DFT results

crystal & symmetry & case & functional & remark & result & observed \\
\hline
Ta3Si3C5 & Cm & +2% (001) biaxial strain & PW91 & - & density of states within about 0.4 eV of the Fermi energy 0.213 states/eV per atom & - \\
ScSb3Se2Te4 & - & two-dimensional (2D) nanosheet, uniaxial strain of +4.8% in the sheet plane, transverse to the shortest primitive vector & PBE & - & a-axis length 4.137 Å; lattice parameter b 7.706 Å; mean nearest-neighbour distance 2.831 Å; vertical distance between the top and bottom atoms 6.930 Å; minimum first-shell distance around Te 2.866 Å; maximum first-shell Te–neighbour separation r_max 3.274 Å & - \\
CoAgSi2 & Pmn21 & - & vdW-DF-C09 & doubtful: it relaxed to a cell whose proportions differ from the given one's by over 8% & calculated VBM–CBM gap 0.00 eV & - \\
rock salt titanium nitride & - & - & WC & - & density of states within about 0.2 eV of the Fermi energy 0.409 states/eV per atom; mean magnitude of the group velocity on the Fermi surface 7.246 10⁵ m/s & - \\
KScZr2O6 & Pmm2 & - & r²SCAN & - & volumetric mass density 4.183 g cm⁻³; mean nearest-neighbour distance 2.079 Å; a-axis length 3.618 Å; lattice parameter b 7.947 Å; unit-cell parameter c 5.005 Å; mean distance d_avg of the 5 nearest atoms from the Zr site 2.031 Å & - \\
In3GaP4 & P-4m2 & -1.6% (001) biaxial strain & GFN1-xTB (tight binding) & without LO-TO splitting & highest optical phonon frequency at Γ 369 cm^-1 & - \\
ScGaO3 & Cm & - & PBE & - & conduction-band effective mass 0.40 m_0 & - \\
CdF2 & Fm-3m & on the lattice of HgF2 & MACE-MPA-0 (machine-learned potential) & - & Hill shear modulus 11.18 GPa; VRH Young's modulus 31.49 GPa; C11 119.0 GPa; C12 25.72 GPa; C44 1.66 GPa; Poisson's ratio (Voigt–Reuss–Hill average) 0.408 & unstrained CdF2 (cubic, Fm-3m): C11 = 184 GPa, C44 = 21.8 GPa; unstrained CdF2 (fluorite, Fm-3m): shear modulus = 33.01 GPa (295 K, Hill average of single-crystal constants, ultrasonic pulse), C12 = 68 GPa (single crystal, 300 K, ultrasonic), Poisson's ratio = 0.36 (295 K, Hill average of single-crystal constants, ultrasonic pulse) \\
antimony (Sb) & Fm-3m & - & CHGNet 0.3.0 (machine-learned potential) & - & atomic volume 27.5 Å³/atom & volume = 24.49 Å³/atom (diffraction) \\
V12AlSn3 & Pmmm & +2.25% (100) biaxial strain & PBE & - & atomic volume 15.3 Å³/atom & - \\
Ti2MnIr & P4/mmm & on the lattice of Ti2MnCo & RPBE & - & density of states within about 0.2 eV of the Fermi energy 0.204 states/eV per atom; mean magnitude of the group velocity on the Fermi surface 3.837 10⁵ m/s & - \\
Li2TaNbO6 & C2 & +1% axial strain in the [001] direction & PW91 & - & conduction-band effective mass 2.12 m_0 & - \\
Sn3Ge4Te7 & C2/m & (010) in-plane biaxial strain of +3%, no out-of-plane cell relaxation & r²SCAN & - & mean nearest-neighbour distance 2.989 Å; minimum first-shell distance around Ge 2.856 Å; maximum first-shell Ge–neighbour separation r_max 3.498 Å & - \\
La2Y2Si3 & P-6m2 & - & PET-OMAD-S (machine-learned potential) & - & C44 14.54 GPa; Poisson's ratio (Voigt–Reuss–Hill average) 0.401; longitudinal sound velocity vl (polycrystalline) 4.035 km/s; isotropic aggregate VS 1.639 km/s; elastic Debye temperature θD 176.8 K & - \\
SrZnSn2O6 & R3 & - & PBE & doubtful & hole conductivity effective mass (directional harmonic mean) 3.435 m_0 & - \\
K3Au3Sb2 & R-3m & +1.5% axial strain in the [0001] direction & PBE & without LO-TO splitting & highest optical phonon frequency at Γ 178 cm^-1 & - \\